Simulation summary

- Ge2Si3 (Cm), neutral Ge vacancy (next to 4 Si), 30-atom cell, Si-rich: DFT (PBEsol) E_f 3.59 eV
- ordered GeS0.25Se0.25Te0.5 (P21/m), isolated sheet, 1 layer: DFT-LDA ionization potential (IP) 4.70 eV
- Ti2CN (R-3m), point defect C_N^{×}, 28-atom cell, from the pure elements: DFT-LDA (remark: doubtful: it includes the strain energy of another functional's geometry) E_f 2.41 eV
- Si4CSn3 (Pm): DFT (PBE) mean atomic volume 23.4 Å³ per atom
- stishovite (SiO2) (P42/mnm), Al substituting for Si, 1 in 8: PBE+D3(BJ) (remark: doubtful: it includes the strain energy of another functional's geometry) energy of substitution 0.78 eV
- TaSiC2 (P3m1): DFT (PBE) density of states within about 0.4 eV of the Fermi energy 0.355 states/eV per atom
- CrTi2N3(010) surface (Immm), 8.4 Å film: DFT (PBEsol) E_vac − EF 3.48 eV
- Ga6P3Sb2As(100) surface (C2), 18.4 Å film: HSE06@PBE E_vac − E_CBM 3.87 eV
- cinnabar HgTe (P3121): HSE06@PBE calculated energy band gap 0.74 eV; vs expt.: HgTe (zincblende, F-43m): band gap 0.0 eV (298 K, zero-gap, direct)
- W2Ti(010) surface (Cmmm), 20.2 Å film: DFT (PBE) density of states within about 0.2 eV of the Fermi energy 1.023 states/eV per atom
- AlIn2P3(11-20) surface (P3m1), 4.1 Å film: PET-OMat-S (machine-learned potential) specific surface energy 0.51 J m-2
- cubic manganese hexafluorozirconate: optB88-vdW maximum site-projected spin moment 4.621 μB
- InPd (P4/mmm), point defect Vac_In^{×}, under +1% of biaxial strain in the (001) plane, 32-atom cell: DFT (PBE) average nearest-neighbor outward relaxation at the defect site 0.088 Å, maximum change in position of a host atom 0.166 Å
- ordered GaSe0.5S0.5 (P3m1), isolated sheet, 2 layers: PBE+D3(BJ) (remark: doubtful) E_vac − E_CBM 3.73 eV
- vacancy-ordered double perovskite Rb2SnCl6 (Fm-3m): DFT (PBEsol) mean atomic volume 28.5 Å³ per atom; vs expt.: volume 28.94 Å³/atom (diffraction)
- AlGaCu(110) surface (F-43m), 10.1 Å film: DFT-LDA (remark: doubtful) density of states within about 0.2 eV of the Fermi energy 0.284 states/eV per atom
- Cs2HF(11-20) surface (R-3m), 6.5 Å film: SevenNet-0+D3(BJ) (machine-learned potential) specific surface energy 0.30 J m-2
- rock-salt lanthanum monoselenide(110) surface, 6.3 Å film: DFT (PBE) density of states within about 0.2 eV of the Fermi energy 0.523 states/eV per atom
- Sb2Se2Te (R3m), sheet, 3 layers: HSE03 calculated minimum direct band gap 0.198 eV
- hcp rhenium(11-20) surface, 11.0 Å film: DFT (PBEsol) E_vac − EF 4.56 eV; vs expt.: work function 5.08 eV (single crystal, (11-20) face, clean surface, field emission)
- MoW2Ge2Si4(010) surface (C2/m), 4.6 Å film: DFT (PBEsol) E_vac − EF 4.65 eV
- BiGaCS (R3m), sheet, 1 layer: PBE+D4 calculated energy band gap 1.74 eV
- CuAg2Co(010) surface (C2/m), 5.4 Å film: PW91 density of states within about 0.2 eV of the Fermi energy 0.927 states/eV per atom, spin polarisation of the electronic states near the Fermi level -60.51 %, maximum site-projected spin moment 1.870 μB
- PtPd3Ni2Si3 (Amm2), neutral Ni vacancy, 36-atom cell, from the pure elements: DFT (PBEsol) E_f 1.41 eV